How well do first-principles methods describe CsOsC3O3Cl3 (P21/c)?

Volume
- calculated, r2SCAN meta-GGA: 23.79 Å³/atom
- expt.: 22.81 Å³/atom (diffraction)